Calculated properties

- HfTi2SiO8 in Pm, +3% uniaxial strain along [010]: LDA calculated smallest direct gap 1.751 eV
- Cd3ZnS3Se in R3m, rhombohedral, +2.4% equibiaxial strain in (10-10), other strain components zero: HSE06 calculated smallest direct gap 1.970 eV
- AlB5P6 in Cm, -0.8% uniaxial strain along [100]: PBE calculated smallest direct gap 1.381 eV
- Tl2Y2S3O in Pm, monoclinic, +2% equibiaxial strain in (001), other strain components zero: r2SCAN+rVV10 calculated smallest direct gap 2.149 eV
- Be2C in Fm-3m, cubic: PBEsol calculated smallest direct gap 4.059 eV
- antifluorite Mg2Ge: HSE06 calculated smallest direct gap 1.771 eV [expt.: smallest direct gap = 1.64 eV (antifluorite, E0 transition at k = 0, tentative assignment, electroreflectance)]
- Ag2PdP2O7 in C2/c, monoclinic, -1% isotropic strain within the (010) plane: HSE06@PBE calculated smallest direct gap 3.180 eV
- ZnSn2GeO4 in Cm, +2.4% biaxial strain in the (100) plane, other dimensions held: LDA calculated smallest direct gap 1.742 eV
- SrCdF4 in P4/mmm, tetragonal, at the lattice parameters of SrPbF4: PW91 calculated smallest direct gap 3.562 eV
- Zn2NCl in P3m1, +1% biaxial strain in the (0001) plane: HSE06 calculated smallest direct gap 1.140 eV [expt.: unstrained Zn2NCl (Pna21): band gap = 3.21 eV]
- NaAuF4 in I4/mcm: r2SCAN+D3(BJ) calculated smallest direct gap 2.426 eV
- BaGa2As2 in P21/c: PBE0 calculated smallest direct gap 2.537 eV
- Cs2Sn2Cl3Br3 in P-4m2: HSE06@PBE calculated smallest direct gap 0.795 eV [expt.: CsSnCl1.5Br1.5 (alloy, Pm-3m): band gap = 2.26 eV (diffuse reflectance)]
- Cd2SnSiN4 in Pc, monoclinic, shear strain of +3% between the [010] and [001] directions: HSE06@PBE calculated smallest direct gap 1.587 eV
- GaAl2BAs4 in Cm, monoclinic, uniaxial [100] strain of +0.8%: HSE06@PBE calculated smallest direct gap 0.929 eV
- SnO2 in P3221: r2SCAN0 calculated smallest direct gap 4.369 eV [expt.: SnO2 (rutile, P42/mnm): band gap = 3.7 eV (0 K)]
- InAlMgO4 in R3m, rhombohedral: SCAN calculated smallest direct gap 3.412 eV
- HCl in I4mm, tetragonal, P = 1 GPa: GW (G0W0 from LDA) calculated smallest direct gap 8.394 eV
- Ta3SbS10 in Pm: PBE calculated smallest direct gap 0.337 eV
- Na3OCl in Pm-3m, cubic, -2% isotropic strain within the (001) plane: LDA calculated smallest direct gap 2.234 eV
- ordered Sc0.5In0.5N in R-3m, rhombohedral: optB88-vdW calculated smallest direct gap 2.188 eV
- HgZn3S2Se2 in Amm2: PBE0@PBE calculated smallest direct gap 2.585 eV
- Ba2TiSnO6 in Amm2, orthorhombic: GLLB-SC calculated smallest direct gap 4.618 eV
- ordered Mg0.5Zn0.5O in P-4m2, tetragonal, shear strain of +3.6% between the [100] and [001] directions: HSE06@PBE calculated smallest direct gap 3.822 eV [expt.: Mg0.5Zn0.5O (alloy, P63mc): band gap = 4.5 eV (film)]
- SnHf3O8 in P3m1, trigonal, +1.5% isotropic strain within the (0001) plane: SCAN calculated smallest direct gap 4.401 eV
- KAg2SbS4 in I-42m, tetragonal: PBE0 calculated smallest direct gap 2.625 eV
- ordered Na0.25Li1.75O in P-43m, cubic, shear strain of +1.5% between the [110] and [001] directions: HSE06@PBE calculated smallest direct gap 6.043 eV
- Cd2HgSSe2 in I-4m2, tetragonal: r2SCAN calculated smallest direct gap 0.504 eV
- GeSiO4 in P-421m, +1.5% uniaxial strain along [001]: GW (G0W0 from PBE) calculated smallest direct gap 5.277 eV
- BaSrZr2O6 in Fm-3m, cubic, P = 8 GPa: HSE06@PBE calculated smallest direct gap 5.242 eV
- ordered Ga0.5Al0.5N in P3m1, trigonal, -1.5% isotropic strain within the (0001) plane: revPBE+D3(BJ) calculated smallest direct gap 2.817 eV
- SnGe2N4 in Imma, orthorhombic: HSE06@PBE calculated smallest direct gap 1.535 eV